DFT results

[PBE] Ni2CoRu (space group Cc, #9), uniaxial strain ε = -1.2% along [100]: cell length a = 5.057 angstrom, b = 8.927 angstrom, lattice parameter c = 4.810 angstrom, volumetric mass density = 9.882 g/cm³, mean NN distance = 2.502 angstrom, shortest Co–neighbor distance in the first coordination shell = 2.486 angstrom
[PBEsol] SnSiGe2 (space group I-42d, #122), -3% (001) biaxial strain: strain energy = 17.30 meV per atom, mean in-plane stress σ∥ (positive = tensile) = -3.839 GPa
[PBEsol] AlGaNP (space group Pmm2, #25): formation enthalpy = -0.52 eV atom⁻¹
[PBE+D3(BJ)] NaLiO (space group P4/nmm, #129), -1.6% (001) biaxial strain: strain energy = 2.145 meV per atom, mean in-plane stress σ∥ (positive = tensile) = -2.244 GPa
[PET-OMat-S (machine-learned potential)] Al2InSc2N5 (space group R3m, #160), ordered R3m structure with 12% unlike-atom pairs: formation enthalpy = -1.13 eV atom⁻¹
[PET-OMat-S (machine-learned potential)] In2AuCo (space group Cmmm, #65), +1% (100) biaxial strain: volume = 20.7 Å³ per atom
[PET-MAD-S 1.6 (machine-learned potential)] AlInSc2N4 (space group I-4m2, #119), +1.6% (100) biaxial strain: strain energy = 6.864 meV per atom, mean in-plane stress σ∥ (positive = tensile) = 6.051 GPa
[HSE06@PBE] ferroelectric lithium tantalate (space group R3c, #161), uniaxial strain ε = -1.6% along [0001]: theoretical VBM–CBM gap = 5.76 eV; vs experimental value: unstrained LiTaO3 (R3c): band gap 4.5 eV (UV absorption edge)
[LDA] layered MnLi2O3, -3% (001) biaxial strain: net magnetization = 0.00 μ_B/atom
[PBEsol] NbTiSi4 (space group F222, #22), -2.25% (001) biaxial strain: longest Ti bond length in the first coordination shell = 3.179 angstrom, out-of-plane strain ε⊥ for the (001) orientation = 0.845 %
[PBEsol] delta′-NbN (space group P63/mmc): volume = 10.4 Å³ per atom; vs experimental value: volume 10.55 Å³/atom (diffraction)
[r2SCAN] HfTi7Si7Ge (space group Pm), +4.5% biaxial strain in the (001) plane: density of states within about 0.4 eV of the Fermi energy = 0.424 states/eV per atom, strain energy = 54.08 meV per atom, mean in-plane stress σ∥ (positive = tensile) = 11.60 GPa
[r2SCAN+rVV10] MoZrCN (space group P3m1, #156), uniaxial [0001] strain of +3%, laterally clamped: density of states within about 0.2 eV of the Fermi energy = 0.772 states/eV per atom, average Fermi velocity = 2.914 10⁵ m/s
[PET-OMAD-S (machine-learned potential)] GeSiN2O (space group P21, #4), (100) in-plane biaxial strain of +1.5%, no out-of-plane cell relaxation: strain energy = 4.676 meV per atom, mean in-plane stress σ∥ (positive = tensile) = 3.720 GPa
[HSE06] SnAl2ZnO6 (space group P-3m1, #164): theoretical VBM–CBM gap = 0.25 eV
[r2SCAN] AuCu3-type In3Sc (space group Pm-3m, #221): longitudinal sound speed in the polycrystalline material = 3.711 km s⁻¹, polycrystalline transverse sound velocity = 1.885 km s⁻¹, Debye temperature from elastic constants = 222.3 K
[PBE] GaAlN2 (space group Cm), +1.2% biaxial strain in the (001) plane: theoretical VBM–CBM gap = 2.63 eV
[PBE0@PBE] LaAlO3 (space group I4/mcm): theoretical VBM–CBM gap = 5.95 eV; vs experimental value: LaAlO3 (perovskite, R-3c): band gap 5.6 eV
[r2SCAN] calcium hexaboride (space group Pm-3m, #221), uniaxial strain ε = -0.75% along [001]: volume = 10.1 Å³ per atom; vs experimental value: unstrained CaB6 (Pm-3m): volume 10.17 Å³/atom (diffraction)
[PBEsol] AlGa3In2Sb6 (space group Pmm2, #25), (100) in-plane biaxial strain of +2.4%, no out-of-plane cell relaxation: mean NN distance = 2.729 angstrom, shortest In–neighbor distance in the first coordination shell = 2.831 angstrom, longest In bond length in the first coordination shell = 2.851 angstrom
[r2SCAN] Pb3STe2 (space group I4/mmm), -0.8% biaxial strain in the (001) plane: electron band mass = 0.20 m_e
[MACE-MPA-0 (machine-learned potential)] AlGaMo6 (space group Pm-3, #200): bulk modulus B0 = 272 GPa
[PBE] Sn3SiGe4 (space group P-43m): cell length a = 6.056 angstrom, volumetric mass density = 5.044 g/cm³, mean NN distance = 2.555 angstrom
[GW (G0W0 from PBE)] AlIn2P3 (space group P3m1, #156): theoretical direct band gap = 1.768 eV
[LDA] NaAuSe (space group P4/nmm): min. optical phonon freq. at Γ (imag. as negative) = -49.85 cm^-1
[LDA] wolframite-type gallium tantalate (space group P2/c, #13): electron band mass = 0.91 m_e
[HSE06@PBE] La3SiI5 (space group P-1): theoretical VBM–CBM gap = 0.78 eV
[PBE] Au3PtZrLu (space group Cm, #8): shortest Pt–neighbor distance in the first coordination shell = 2.787 angstrom, longest Pt bond length in the first coordination shell = 3.067 angstrom
[LDA] Mn4MgO8 (space group F-43m, #216) (remark: doubtful: it includes the strain energy of another functional's geometry): formation enthalpy = -2.11 eV atom⁻¹
[PBEsol+D3(BJ)] MoSTe, atomically thin sheet, +2% uniaxial strain along the shortest lattice vector (remark: doubtful): electron affinity χ = 4.78 eV
[PBEsol] AgLiS (space group Cmcm): volume = 18.4 Å³ per atom
[PBEsol] trigonal tellurium (space group P3121, #152), (10-10) in-plane biaxial strain of +1.5%, no out-of-plane cell relaxation (remark: without LO-TO splitting): ω_max(Γ) = 132 cm^-1; vs experimental value: unstrained Te (hexagonal (trigonal) tellurium, P3121): highest zone-centre phonon 141.1 cm⁻¹ (Raman)